Computed values

When SrCu2O2 (I41/amd) is measured, the band gap is 3.3 eV (298 K). r2SCAN gives SrCu2O2 [I41/amd] a calculated min. direct gap of 2.12 eV.

an estimate of Ce³⁺'s light (r²SCAN+U ΔSCF and a learned potential's force constants) predicts that SrBrCl [F-43m] has a predicted Stokes shift ΔS of the Ce³⁺ activator of 0.09 eV and an estimated FWHM of each of the two Ce³⁺ emission bands at room temperature of 114 meV.

r2SCAN predicts that Y3NiRh [P21/m] has a cell volume per atom of 23.1 Å^3/atom.

r²SCAN+rVV10 gives Tb3Dy2Se6 [C2/m] an elongation of the equilibrium crystal shape of 1, an equilibrium morphology flatness of 1.009, a Wulff area ratio A_{hkl}/A_total for the dominant form of 64 %, a surface energy weighted by Wulff facet area fractions of 0.72 J m⁻², a formation energy ΔE_f for a 5 nm crystallite of -2.014 eV/atom and a sphericity Ψ of the equilibrium particle shape of 0.82.

r²SCAN+rVV10 predicts that NaDyS2 [R-3m] has a ΔH_f of -2.16 eV/atom.

r2SCAN gives the ZrPdAl2 (131) surface [Cmcm] a surface energy of 1.86 J m⁻².

r2SCAN predicts that Zr3Sb [I-4] has a shear modulus μ of 52 GPa and a tensile modulus of 135 GPa.

r²SCAN+U+rVV10 gives the (100) facet of manganochromite (manganese chromite) an ionization energy of 4.89 eV.

r2SCAN predicts that Fe8Al2Si [C2/m] has a total magnetic moment per atom of 1.79 μB/atom.

HSE06+D3 gives Ag2BeSnTe4 [I-42m] a total magnetic moment per atom of 0.00 μB/atom.

r²SCAN+rVV10 gives Hg8Cd15MoSe16S8 [P1] a ΔH_f of -0.50 eV/atom.

r²SCAN+U predicts that interstitial oxygen (O_i) in Fe17O18 [P-1] has an interstitial oxygen binding energy of -0.27 eV, a ΔV_rel(O_i) of 20.9 Å^3, an O-induced change in net cell magnetic moment (one atom added) of 2 μ_B and an abs(ΔV) for one added O atom of 20.87 Å^3.

r²SCANh gives Ag23Cu(PO4)8 [I-4] a calculated bandgap of 0.50 eV.

r2SCAN predicts that NaBa2InO4 [P4/mmm] (remark: with most of the surface rearranged) has a surface energy weighted by Wulff facet area fractions of 0.59 J m⁻², an equilibrium morphology flatness of 1, an elongation of the equilibrium crystal shape of 1.13, a sphericity Ψ of the equilibrium particle shape of 0.942 and a formation energy ΔE_f for a 5 nm crystallite of -2.052 eV/atom.

an optimally tuned hybrid (PBE-based) predicts that zinc selenide has a tuned short-range Fock exchange fraction α of 33.7 % and a mean-square spread of the Wannier orbital chosen for optimal tuning of 3.15 Å².

r²SCAN+rVV10 gives the Ruddlesden-Popper barium orthoplumbate (001) surface a surface energy of 0.77 J m⁻².